crystal  space group  system  theory  remark  result  expt.
A15 GaMo3  -  -  MS2  -  a-axis length 4.925 Å  a = 4.943 Å (β-W type)
Ba2InSbSe5  Cmc21  on the r2SCAN+rVV10 structure  LC-ωPBE  -  computed band gap 5.58 eV  band gap 1.92 eV (powder)
Pd(IO3)2  Pbca  -  r2SCANh  -  computed band gap 2.46 eV  -
rock-salt CsH  Fm-3m  -  r2SCANh  -  K_0 10 GPa  bulk modulus 8 GPa (powder, high-pressure X-ray diffraction)
F2Pb  Fm-3m  -  r2SCAN+rVV10  -  average volume per atom 17.1 Å3/atom  volume 18.02 Å³/atom (diffraction)
β-pyrochlore CsO6Os2  -  -  r2SCANh  -  net spin moment 0.01 μB per atom  -
CrB-type ScSi  -  -  r2SCANh  -  average volume per atom 18.0 Å3/atom  -
KInS2  C2/c  -  DFT-HSE06  -  E_form -1.08 eV/atom  -
ScRh3  Pm-3m  -  DFT-r2SCAN  -  average volume per atom 14.8 Å3/atom  volume 14.81 Å³/atom (diffraction)
monoclinic As2Zn  -  -  revPBE  -  E_form -0.14 eV/atom  formation enthalpy -7.6 kcal/mol, or -0.11 eV/atom (298 K)
cubic Laves phase Al2Ce  -  -  B3LYP  -  m_spin(Ce) 1.03 μ_B  ordered moment 0.53 μB (for Ce)
alpha-Bi2O3  P21/c  -  BLYP  -  E_form -1.20 eV/atom  formation enthalpy -578 kJ/mol (298 K)
calcite-type BFeO3  -  on the r2SCAN+U structure  r2SCAN0  -  computed smallest direct gap 5.14 eV  -
rutile-type O2Ru  -  -  r2SCAN+D3  the same as without the splitting, since it is a metal in r²SCAN+D3  NAC-corrected ω_max at Γ 717 1/cm  -
corundum-type Mg4O9Ta2  P-3c1  -  RPBE  the highest of several in any direction  zone-center LO phonon frequency 763 1/cm  -
Ni3Sn-type InSc3  -  -  PBE+D3  -  longitudinal sound speed 5.22 km s⁻¹; transverse speed of sound 3.06 km s⁻¹; T_D 359 K  Debye temperature 343 K (from elastic constants, sound velocity)
BiMg2VO6  Pnma  -  DFT-PBE  -  average volume per atom 13.7 Å3/atom  -
monoclinic O4WZn  -  -  r2SCAN+D3  -  longitudinal sound speed 5.54 km s⁻¹; transverse speed of sound 2.72 km s⁻¹; T_D 407 K  -
CsLu7S11  Cmce  -  DFT-PBEsol  -  a-axis length 15.086 Å; b-axis lattice constant 13.212 Å; lattice constant c 18.606 Å  a = 15.228, b = 13.357, c = 18.777 Å (293 K, diffraction, on the paper's own axes)
Ag2O2Pd  Immm  -  B3LYP  -  computed smallest direct gap 2.46 eV  -
CuSiO3·H2O  R-3  -  r2SCAN+rVV10  -  second-order elastic constant C33 178 GPa; second-order elastic constant C44 43.5 GPa; second-order elastic constant C66 42.6 GPa  -
2H-WSe2  P63/mmc  -  DFT-PBE  the highest polar mode's  zone-center transverse-optic mode frequency ω_TO 298 1/cm  -
HgPt  P4/mmm  -  DFT-PBE  -  a-axis length 3.031 Å; lattice constant c 3.934 Å  a = 2.971, c = 3.825 Å (diffraction)
C15 YFe2  Fd-3m  -  rev-vdW-DF2  -  E_form -0.10 eV/atom  -